First-principles data

When CsPbCl3 (Pm-3m) is measured, the shear modulus is 5.67 GPa (cubic perovskite, single crystal, 323 K, isotropic Hill average from single-crystal elastic constants, ultrasonic pulse) and the Poisson's ratio is 0.373 (cubic perovskite, 323 K, Hill average of single-crystal constants, pulse ultrasonic elastic constants). According to revPBE+D3, α-CsPbCl3 has an orientation-averaged shear modulus G of 10.1 GPa, an E_iso of 26.2 GPa, a ν (polycrystalline) of 0.303, a stiffness matrix element C11 of 51.8 GPa, a stiffness matrix element C12 of 7.4 GPa and a stiffness matrix element C13 of 7.4 GPa. In experiments on InP (F-43m), the highest zone-centre phonon is 302 cm⁻¹ (zinc blende, confocal micro-Raman). At the LAK level, InP (remark: without LO-TO splitting) shows a highest phonon wavenumber at q = 0 (without LO–TO splitting) of 291 cm⁻¹.